{"formula": "TaCoNi2", "sg": "Pmmn", "xc": "r²SCAN+SOC", "MAE density [MJ/m³]": 0.54, "MCA energy [meV per magnetic atom]": 0.16}
{"formula": "Hf2N2Se", "sg": "P6_3/mmc, no. 194", "xc": "HSE06+SOC", "600 K thermoelectric power (TEP) without doping [μV K⁻¹]": -233, "900 K thermoelectric power (TEP) without doping [μV K⁻¹]": -192}
{"formula": "La–Al–O glass (20 at.% La, 20 at.% Al and 60 at.% O)", "case": "interstitial Cl atom (Cl_i), mean over sites", "xc": "HSE06", "remark": "this method missed its lab check; a learned potential made the glass", "E_vert(0→-1) referenced to the valence band maximum [eV]": 3.00, "EC − Et, vertical transition 0 → -1 [eV]": 2.27}
{"formula": "AgCu2SbS4", "sg": "I-42m, no. 121", "case": "p-type transport", "xc": "HSE06+SOC", "S (300 K, doping 1e+18 cm⁻³) [μV K⁻¹]": 461, "S (300 K, doping 1e+19 cm⁻³) [μV K⁻¹]": 278, "S (300 K, doping 1e+20 cm⁻³) [μV K⁻¹]": 148, "S (300 K, doping 1e+21 cm⁻³) [μV K⁻¹]": 59}
{"formula": "CaAuZn2", "sg": "Cmcm, no. 63", "xc": "r2SCAN", "Vzz(Au) [×10²¹ V/m²]": -14.6, "quadrupole asymmetry parameter for gold": 0.34, "abs(CQ) for Au [MHz]": 193, "highest-frequency Au NQR line [MHz]": 98.6}
{"formula": "β-trisilicon tetranitride", "case": "substitutional Er impurity at the Si site (Er_Si)", "xc": "r²SCAN with HSE06 band edges", "remark": "4f levels left out", "(0/-) thermodynamic transition level above the valence band edge [eV]": 0.68, "(0/-) thermodynamic transition level below the conduction band edge [eV]": 5.09}
{"formula": "TlOsO4", "sg": "I4_1/a, no. 88", "xc": "r2SCAN", "Vzz(Os) [×10²¹ V/m²]": -12.6, "quadrupole asymmetry parameter for osmium": 0.00, "abs(CQ) for Os [MHz]": 262, "highest-frequency Os NQR line [MHz]": 131}
{"formula": "AuH3SI3", "sg": "Pc, no. 7", "xc": "r²SCAN+rVV10", "Vzz(Au) [×10²¹ V/m²]": -19.2, "quadrupole asymmetry parameter for gold": 0.24, "abs(CQ) for Au [MHz]": 254, "highest-frequency Au NQR line [MHz]": 128}
{"formula": "SrMn2Cl6", "sg": "P-31m, no. 162", "xc": "r²SCAN+SOC", "Mn orbital moment for magnetization along the c axis [μ_B]": 0.004, "μ_orb of Mn (spins ∥ [1 −1 0]) [μ_B]": 0.004}
{"formula": "C9H9Br2CuN2", "sg": "C2/m, no. 12", "case": "p-type transport", "xc": "r²SCAN+SOC", "remark": "The undoped crystal's own electrons and holes change the coefficient by 10 μV/K or more up to 10¹⁹ per cm³ at 300 K, up to 10²¹ at 600 K and up to 10²¹ at 900 K, and the second set's often at heavier doping and lower temperature too. Those values, of which some even have their sign reversed, hang on the gap, and on giving electrons and holes the same relaxation time. r2SCAN usually makes a gap too narrow. HSE06 gives these bands a gap of 1.20 eV; The holes are so heavy that they may hop rather than move in bands, which the calculation assumes", "S (600 K, doping 1e+20 cm⁻³) [μV K⁻¹]": -13}
{"formula": "LiPt2", "sg": "Fd-3m, no. 227", "xc": "r2SCAN", "Vzz(Pt) [×10²¹ V/m²]": -17.4, "quadrupole asymmetry parameter for platinum": 0.00}
{"formula": "Sr2PtIn2", "sg": "C2/m, no. 12", "xc": "r2SCAN", "Vzz(Pt) [×10²¹ V/m²]": -15.3, "quadrupole asymmetry parameter for platinum": 0.58}
{"formula": "Sr2InNbO6", "sg": "P21/c", "case": "Cr on Nb's site", "xc": "r²SCAN with HSE06 band edges", "remark": "further charges may be stable", "(0/-) thermodynamic transition level above the valence band edge [eV]": 2.10, "(0/-) thermodynamic transition level below the conduction band edge [eV]": 3.18, "(-/2-) thermodynamic transition level above the valence band edge [eV]": 2.92, "(-/2-) thermodynamic transition level below the conduction band edge [eV]": 2.35}
{"formula": "beta-silver monoiodide", "sg": "P6_3mc, no. 186", "case": "on the r2SCAN+rVV10 structure", "xc": "G0W0 from r²SCAN, plus r²SCAN's shift by spin-orbit coupling", "calculated energy gap [eV]": 2.92, "observed": "band gap 2.8 eV"}
{"formula": "Sc5ZrC4", "sg": "C2/m, no. 12", "xc": "r2SCAN", "NN Sc–C separation [Å]": 2.24, "NN Zr–C separation [Å]": 2.37}
{"formula": "Cd4Te3S", "sg": "Pmm2, no. 25", "xc": "r²SCAN+rVV10", "rms displacement of S along the a axis at 298 K [Å]": 0.123, "√⟨u_b²⟩ of S at 298 K [Å]": 0.128, "root-mean-square displacement of sulfur along the c axis at 298 K [Å]": 0.138}